First-principles data

[r²SCAN] TaNb2N3 (P-3m1), at a pressure of 7.5 GPa: volume = 10.5 Å³ per atom
[r²SCAN] CuPt-ordered In0.5Ga0.5As (R3m): formation energy = -0.40 eV per atom
[PBE] ScZnTlC2 (P-4m2), same cell size and shape as ScZnInC2: mean distance to the nearest neighbour = 2.255 Å, mean distance from the Tl site to its 6 nearest neighbours = 2.566 Å
[HSE06@PBE] ordered Mg0.5Cd0.5Cl2, freestanding sheet, uniaxial strain of +1% in the sheet plane, transverse to the shortest primitive vector: calculated smallest direct gap = 5.811 eV
[PBE] ordered Ga0.75Al0.25N (P3m1), at a pressure of 20 GPa: calculated smallest direct gap = 2.643 eV [measured: Ga0.75Al0.25N (alloy, P63mc): band gap 3.95 eV (film, 106 nm, 300 K, spectroscopic ellipsometry)]
[Stillinger-Weber (force field)] ordered Cd0.25Zn0.75Se (Pmm2), biaxial ε∥ = +2.4%, (100) plane: energy relative to the unstrained cell = 9.943 meV/atom, mean in-plane stress, positive in tension = 2.708 GPa
[r²SCAN+rVV10] CoFe (Fd-3m) (remark: doubtful: it includes the strain energy of another functional's geometry): formation energy = 0.02 eV per atom
[r²SCAN] Ba4Ti3O10 (Cmce): volume = 13.9 Å³ per atom
[PET-OMAD-S (machine-learned potential)] CsRbCu2Hf2N4 (I-42m), biaxial ε∥ = +1.5%, (001) plane: energy relative to the unstrained cell = 5.677 meV/atom, mean in-plane stress, positive in tension = 3.235 GPa
[r²SCAN] CSiO4 (I41md), under uniaxial strain of +1.2% in the [110] direction: volume = 9.5 Å³ per atom
[PBE] HfS2, freestanding sheet: mean distance to the nearest neighbour = 2.558 Å, height between the outermost atoms = 2.897 Å, lattice constant a = 3.652 Å, mean distance from the Hf site to its 6 nearest neighbours = 2.558 Å
[PBEsol] FeRhPd2 (Fm-3m): density = 10.99 g/cm³, mean distance to the nearest neighbour = 2.632 Å, lattice constant a = 6.079 Å, mean distance from the Rh site to its 8 nearest neighbours = 2.632 Å
[PBE] Ti3Pt3Ge2Si (P3m1), biaxial ε∥ = -0.5%, (0001) plane: lattice constant a = 4.191 Å, lattice constant c = 10.37 Å, density = 9.499 g/cm³, mean distance to the nearest neighbour = 2.558 Å, shortest distance from Pt to its first shell of neighbours = 2.528 Å, longest distance from Pt to its first shell of neighbours = 2.626 Å
[LDA] ordered Ga0.5Al0.5Sb (F-43m) (remark: doubtful: the gap is so narrow that the bands may be inverted): hole mass (harmonic mean over directions) = 0.072 m_e
[PET-OMAD-S (machine-learned potential)] Sc3CuS3Te2 (P-62m): formation energy = -1.00 eV per atom
[PBEsol] TaMo3 (P4/mmm): density of states within about 0.2 eV of the Fermi level = 0.490 states/eV per atom, Drude plasma energy (mean over directions) = 7.782 eV, Drude plasma energy (in the basal plane) = 7.772 eV, resistivity times mean free path, ρλ (mean over directions) = 7.210 10⁻¹⁶ Ω m², resistivity times mean free path, ρλ (in the basal plane) = 7.217 10⁻¹⁶ Ω m², resistivity times mean free path, ρλ (along c) = 7.197 10⁻¹⁶ Ω m²